Bi5SbWO12 (P1), +1.5% biaxial strain in the (010) plane by DFT (r2SCAN) → lowest zone-centre optic mode frequency (negative when imaginary) 58.53 cm^-1, average high-frequency dielectric constant 5.709, directionally averaged long-wavelength refractive index 2.389
Ac2SeSBr2 (P-4m2) by DFT-PBEsol → Debye characteristic temperature from elastic data 166.9 K
Si4GeSn3 (P2) by DFT (LDA) → formation enthalpy 0.1 eV/atom
Ti2RuMoC4 (P2/m) by AM05 (remark: doubtful: it includes the strain energy of another functional's geometry) → formation enthalpy -0.3 eV/atom
PdGeS4 (P2/m) by optPBE-vdW → cell volume per atom 21 A^3/atom
MnAgF6 (R-3), on the lattice of ReAgF6 by OFR2 → net magnetization 0.2 μB/atom
B2 NiAl (Pm-3m), -1% uniaxial strain along [110] by hybrid DFT (HSE06) → cell volume per atom 12 A^3/atom; vs experimental value: unstrained NiAl (Pm-3m): volume = 11.96 Å³/atom (diffraction)
Zn3CdO4 (P-43m) by AM05 (remark: doubtful: it includes the strain energy of another functional's geometry) → E_mix (ref. ZnO and CdO, both F-43m) 23.29 meV per atom
Sc2SbS (C2/m) by DFT (LDA) → density of states within about 0.4 eV of the Fermi energy 0.485 states/eV per atom
Li2GeTe3 (Imm2) by PET-OMAD-S (machine-learned potential) → lowest zone-centre optic mode frequency (negative when imaginary) 31.38 cm^-1
CoCu2Ni (C2/m) by hybrid DFT (HSE06) → density of states within about 0.4 eV of the Fermi energy 0.248 states/eV per atom, spin polarization ratio near the Fermi energy -11.51 %, highest spin magnetic moment among all atomic sites 2.134 Bohr magnetons
SiS2 (Pna21), +1.5% biaxial strain in the (001) plane by PET-OMAD-S (machine-learned potential) → E_strain 1.879 meV per atom, ⟨σ∥⟩ (tension positive) 0.908 GPa
Ca2PtAuN (P4/mmm) by BLYP → cell volume per atom 21 A^3/atom
SrPtCuZn (R3m) by PET-OMat-S (machine-learned potential) → K0 52 GPa
Cu5Ga (Cmmm), -1% biaxial strain in the (001) plane by DFT-PBEsol → cell volume per atom 12 A^3/atom
CoAg3Zn4 (P4/mmm) by DFT-PBEsol → density of states within about 0.2 eV of the Fermi energy 0.330 states/eV per atom, Hill shear modulus 44.68 GPa, VRH-averaged elastic modulus E 119.8 GPa, C11 181.8 GPa, C12 88.04 GPa, C13 113.8 GPa
CdAsP (I2_12_12_1) by DFT (r2SCAN) → theoretical density 5.061 g/cc, avg. NN distance rNN 2.426 angstrom, cell length a 4.600 angstrom, lattice constant b 7.623 angstrom, c lattice constant 8.172 angstrom, average distance from As to its 4 nearest neighbors 2.534 angstrom
In2Ga3N3Sb2 (R3m) by DFT-PBEsol → cell volume per atom 18 A^3/atom
Pb7Ge9 (P3m1) by DFT (r2SCAN) → formation enthalpy 0.3 eV/atom
Cd2Zn3S3Te2 (R3m) by PET-MAD-S 1.6 (machine-learned potential) → Hill shear modulus 21.48 GPa, VRH-averaged elastic modulus E 56.91 GPa, C11 80.94 GPa, C12 39.41 GPa, C13 35.31 GPa, C33 107.3 GPa
NdFe2Si2 (I4/mmm) by TM → cell volume per atom 15 A^3/atom
CsMg2GaSe4 (I-42m) by DFT-PBEsol → K0 36 GPa
TaP (I4_1md), -2.4% uniaxial strain along [110], other dimensions held by B1WC → E_strain 15.90 meV per atom, applied uniaxial stress (σ > 0 for tension) -13.69 GPa
NiHgF6 (R-3) by DFT-PBEsol → formation enthalpy -1.5 eV/atom
Zn2Sn2S3Se (Cm) by hybrid DFT (HSE06) → cell volume per atom 25 A^3/atom
LaCu4In2 (I4/mmm) by PET-MAD-S 1.6 (machine-learned potential) → lowest zone-centre optic mode frequency (negative when imaginary) 13.02 cm^-1
HfTa2N (P4/nmm) by hybrid DFT (HSE06) → cell volume per atom 15 A^3/atom
Zr2CN (P4mm) by DFT (r2SCAN) → phonon resistivity ρph perpendicular to c at T = 300 K 18.28 micro-ohm cm, c-axis ρe-ph at 300 K 17.97 micro-ohm cm, electron-phonon coupling strength λ 0.548, electron mean free path (EMFP) at 300 K 7.108 nm
Ir4Sb3AsTe4 (Cm) by DFT (r2SCAN) → K0 130 GPa
VP2 (C2/m), +0.8% uniaxial strain along [001] by PBEsol+DMFT → maximum long-time d-shell magnetic moment in the paramagnetic phase 0.096 Bohr magnetons, max. instantaneous d moment 1.790 Bohr magnetons, m*/m_band 1.158
AgZrRuRh (F-43m) by hybrid DFT (HSE06) → formation enthalpy -0.2 eV/atom
Au3TaS4 (P-43m) by DFT (LDA) → C44 15.17 GPa, Hill-averaged Poisson ratio 0.295, longitudinal wave velocity of the polycrystalline aggregate 3.119 km s⁻¹, polycrystalline shear wave velocity 1.681 km s⁻¹, Debye characteristic temperature from elastic data 192.0 K